Simulation summary

LDA predicts that Br6 Cd1 Cs2 Mg1(10-10) (space group P-3m1) (6.6 Å thin film) has an ionisation energy of 6.0 eV.
PBE gives Ga2 N5 Sc3(110) (space group I4/mmm) (8.8 Å thin film) an ionisation energy of 3.7 eV.
PBEsol predicts that Be1 O2 Zn1(110) (space group I-42d) (7.6 Å thin film) has an ionisation energy of 6.3 eV.
HSE06 gives the (11-20) surface of YAlN2 (space group R-3m) (4.8 Å film) an ionisation energy of 3.7 eV.
r²SCAN gives Al1 Nb1 O4(010) (space group Pnc2) (6.9 Å thin film) an ionisation energy of 7.9 eV.
PBEsol predicts that Ge1 O4 Sn1(001) (space group P2_1/c) (10.2 Å thin film) has an ionisation energy of 7.3 eV.
PBE gives the (100) surface of Cd4HgTe5 (space group Imm2) (9.2 Å film) an ionisation energy of 5.2 eV.
PBE predicts that Cl5 Cs3 K2(110) (space group P4/mmm) (5.7 Å thin film) has an ionisation energy of 5.5 eV.
PBE predicts that the (11-20) surface of Sc3AlN4 (space group R-3m) (7.8 Å film) has an ionisation energy of 3.4 eV.
HSE06 gives the (100) surface of LiMgAs (space group P4/nmm) (7.9 Å film) an ionisation energy of 3.8 eV.
LDA predicts that a sheet of ZrS2 (space group P-3m1) (2 layers) has an ionisation energy of 6.5 eV. In the lab, ZrS2 (P-3m1) shows an ionisation energy of 6.9 eV (single crystal, (001) face, photoemission threshold).
PBE+D3(BJ) gives a two-dimensional crystal of Ga1 In1 S2 (space group R3m) (2-layer) (remark: doubtful) an ionisation energy of 5.7 eV.
HSE06@PBE predicts that Mg1 O2 Zn1(11-20) (space group P3m1) (9.9 Å thin film) has an ionisation energy of 7.3 eV.
PBE+D3 gives the (100) surface of InGaAlSb3 (space group Imm2) (11.1 Å film) an ionisation energy of 4.5 eV.
r²SCAN gives the (0001) surface of β-Ge3N4 (space group P63/m) (6.2 Å film) an ionisation energy of 6.4 eV.
RPBE predicts that the (11-20) surface of Mg2SSe (space group R-3m) (9.4 Å film) has an ionisation energy of 4.7 eV.
HSE06 predicts that a sheet of Sb3GaSe4Te2 (remark: doubtful: this k-mesh is coarse for a metal) has an ionisation energy of 5.0 eV.
PBE+D3(BJ) gives a two-dimensional crystal of In2 S1 Se1 (space group R3m) (4-layer) (remark: doubtful) an ionisation energy of 5.3 eV.
HSE06@PBE gives the (11-20) surface of GeSnSTe (space group R3m) (4.2 Å film) an ionisation energy of 5.2 eV.
r2SCAN+D3(BJ) predicts that ilmenite-type LiNbO3(10-11) (17.3 Å thin film) has an ionisation energy of 7.7 eV.
r²SCAN predicts that the (110) surface of Cs2SiF6 (space group Fm-3m) (9.4 Å film) has an ionisation energy of 8.2 eV.
HSE06@PBE gives a two-dimensional crystal of Bi1 Sb1 Te3 (space group C2/m) (2-layer) an ionisation energy of 4.9 eV.
r2SCAN+D4 gives a (110) film of Na3Bi (about 13 Å thick) an ionisation energy of 3.5 eV.
HSE06@PBE gives S1 Se1 Zn2(11-20) (space group R3m) (3.9 Å thin film) an ionisation energy of 6.7 eV.